Computed values

DFT-PBE predicts that C1 Li2 Se3 in P63/mcm has a volume of 19.2 Å³ per atom. DFT (LDA) gives In1 Se4 V1 in P21/c (ferromagnetic order) a net moment of 0.20 μB per atom. GLLB-SC predicts that a two-dimensional structure of ordered Hf0.5Zr0.5S2 (in-plane uniaxial ε = +3%, ⊥ shortest lattice translation, other dimensions kept constant) has a hole mass (harmonic mean over directions) of 0.320 m_e. DFT (LDA) gives SnSSe in I212121 (remark: doubtful: it includes the strain energy of another functional's geometry) an energy relative to the Cc structure of 1.26 meV/atom. DFT-PBEsol predicts that cubic perovskite strontium ferrate(IV) (NM calculation) has a volume of 10.6 Å³ per atom. PBE+D3(BJ) predicts that S4 Se4 Sn3 V1 in P-3m1 has a density of states within about 0.4 eV of the Fermi level of 0.253 states/eV per atom, a spin polarisation near the Fermi level of 67.27 % and a largest spin moment on one atom of 1.286 μB. DFT-PBE predicts that Ti3Co3Ge2Si in P-6 (+3% biaxial strain in the (10-10) plane, other dimensions held) has a mean distance to the nearest neighbour of 2.463 Å, a shortest distance from Ge to its first shell of neighbours of 2.411 Å and a longest distance from Ge to its first shell of neighbours of 2.743 Å. GFN1-xTB (tight binding) gives In2PAs in R3m a bulk modulus of 60 GPa. MACE-MPA-0 (machine-learned potential) gives Au2 In1 Pb1 Sn2 in R3m a shear modulus (Hill average) of 13.48 GPa, a Young's modulus (Hill average) of 37.45 GPa, an elastic constant C11 of 75.08 GPa, an elastic constant C12 of 45.32 GPa, an elastic constant C13 of 50.29 GPa and an elastic constant C33 of 64.93 GPa. PET-OMat-S (machine-learned potential) predicts that Ag5 Ba1 in P6/mmm ((0001)-plane biaxial strain: +1.6%) has a volume of 23.9 Å³ per atom. Experimentally, unstrained Ag5 Ba1 (P6/mmm) has a volume of 21.94 Å³/atom (diffraction). DFT-PBEsol gives zinc-blende magnesium selenide a shear modulus (Hill average) of 14.72 GPa, a Young's modulus (Hill average) of 40.00 GPa, an elastic constant C11 of 57.73 GPa, an elastic constant C12 of 42.02 GPa and an elastic constant C44 of 22.39 GPa. DFT (LDA) predicts that C2 Ge3 S2 in P3 has a density of states within about 0.4 eV of the Fermi level of 0.176 states/eV per atom. DFT-PBEsol gives yttrium(III) oxide in P-3m1 (lattice fixed to that of La2O3) a theoretical smallest direct gap of 3.434 eV. Experimentally, unstrained Y2O3 (bixbyite, Ia-3) has a band gap of 5.5 eV. GW (G0W0 from PBEsol) gives Hf1 O4 Sn1 in Cmmm a theoretical smallest direct gap of 3.727 eV. DFT-PBE gives Ca1 Co1 Ni1 P2 in I-4m2 a net moment of 0.15 μB per atom. DFT-PBEsol gives GeInSbSe4 in I-4m2 a density of 6.003 g/cm³, a mean distance to the nearest neighbour of 2.767 Å, a lattice constant a of 5.613 Å, a lattice constant c of 10.97 Å and a mean distance from the In site to its 6 nearest neighbours of 2.786 Å. DFT-r2SCAN gives Cr4 F11 O1 in C2 a net moment of 0.69 μB per atom. DFT-r2SCAN gives HgTe in F-43m (remark: doubtful) a shear modulus (Hill average) of 13.37 GPa, a Young's modulus (Hill average) of 36.12 GPa, an elastic constant C11 of 50.18 GPa, an elastic constant C12 of 35.33 GPa, an elastic constant C44 of 19.82 GPa and a Poisson's ratio (Hill average) of 0.350. Measurements on HgTe (F-43m) find a shear modulus of 14.7 GPa, a Young's modulus of 39.4 GPa (290 K, Hill average from single-crystal stiffnesses), a C11 of 54.1 GPa (300 K), a C12 of 36.6 GPa (zinc blende, 300 K), a C44 of 20.4 GPa (single crystal, 290 K) and a Poisson's ratio of 0.344 (isotropic average of measured elastic constants). DFT-PBE predicts that YSc2N3 in C2/m (+1% biaxial strain in the (001) plane) has a longest distance from Y to its first shell of neighbours of 2.394 Å and a strain normal to the (001) plane of -0.444 %. PET-OMat-S (machine-learned potential) predicts that cubic KCdF3 in Pm-3m has a shear modulus (Hill average) of 21.01 GPa, a Young's modulus (Hill average) of 55.97 GPa, an elastic constant C11 of 105.8 GPa, an elastic constant C12 of 30.36 GPa, an elastic constant C44 of 13.89 GPa and a Poisson's ratio (Hill average) of 0.332. DFT-PBEsol predicts that ordered Ba0.5Sr0.5TiO3 in Fm-3m ((001)-plane biaxial strain: +0.75%) has an energy relative to the unstrained cell of 1.468 meV/atom and a mean in-plane stress, positive in tension of 2.674 GPa. SevenNet-0+D3(BJ) (machine-learned potential) gives ScPb2TaO6 in Amm2 a shear modulus (Hill average) of 46.69 GPa, a Young's modulus (Hill average) of 123.0 GPa, a Poisson's ratio (Hill average) of 0.318, a longitudinal speed of sound in a polycrystal of 4.452 km/s, a transverse speed of sound in a polycrystal of 2.302 km/s and an elastic Debye temperature of 319.3 K. PBE0 predicts that titania-II in Pbcn has a theoretical smallest direct gap of 5.031 eV. In the lab, TiO2 (anatase, I41/amd) shows a smallest direct gap of 3.5 eV. DFT-PBEsol predicts that K2 O2 Pd1 in Immm (lattice fixed to that of Ag2PdO2) has a theoretical band gap of 1.44 eV.